Formula & Space group & Functional & Remark & Average volume per atom [Å³ per atom] & experiment \\
\hline
NbCo4Al5 & P4/mmm & PBEsol & - & 12.2 & - \\
Ag2AlF5 & I4mm & rev-vdW-DF2 & doubtful & 14.9 & - \\
niobium tetratelluride & P4/mcc & r2SCAN & - & 30.3 & volume = 28.88 Å³/atom (diffraction) \\
MnZnF4 & P21/c & PBEsol & not the ground state & 12.3 & - \\
VRh & P2/m & PBEsol & - & 13.3 & VRh (P4/mmm): volume = 13.58 Å³/atom (diffraction) \\
Mn2Fe3 & C2/m & MEAM (force field) & - & 11.9 & - \\
AgAlSTe & I212121 & PET-OMat-S (machine-learned potential) & - & 26.3 & - \\
Fe4Pt4Ni & I4/mmm & r2SCAN & - & 13.6 & - \\
marcasite-type osmium ditelluride & - & PBEsol & - & 22.8 & OsTe2 (Pa-3): volume = 21.81 Å³/atom (diffraction) \\
Cs2Cd2OSe2 & C2/m & r²SCAN+D4 & - & 29.2 & - \\
Pt2CuAl & P4/mmm & MACE-MPA-0 (machine-learned potential) & - & 14.1 & - \\
Cu2HgGeS4 & Fmm2 & PBEsol & - & 19.5 & Cu2HgGeS4 (I-42m): volume = 19.84 Å³/atom (diffraction) \\
tantalum arsenide & Cmcm & PBEsol & - & 16.7 & - \\
Rb2NiSb2 & Cmcm & SevenNet-0 (machine-learned potential) & - & 33.4 & - \\
Y3GeTe2 & P-3m1 & PBEsol & - & 27.1 & - \\
ordered Ta1.5Nb1.5Pt & R32 & MACE-MPA-0 (machine-learned potential) & - & 17.3 & - \\
AuBi2Sb & R-3m & r2SCAN & - & 28.5 & - \\
Mn3PtNi4 & Cmmm & MACE-MPA-0 (machine-learned potential) & - & 12.6 & - \\
Al6PAs5 & C2 & PBEsol & - & 22.4 & - \\
MoIr5RhGa & Pmmm & HSE06 & - & 14.0 & - \\
strontium zinc oxide & Pnma & PBEsol & - & 13.6 & volume = 13.90 Å³/atom (diffraction) \\
V4Cr2Mn3 & P-3m1 & PBEsol & - & 11.5 & - \\
SrYAu2Zn2 & P-3m1 & r²SCAN+SOC & - & 22.7 & - \\
Cs2HgF4 & I4/mmm & SevenNet-l3i5 (machine-learned potential) & - & 23.6 & - \\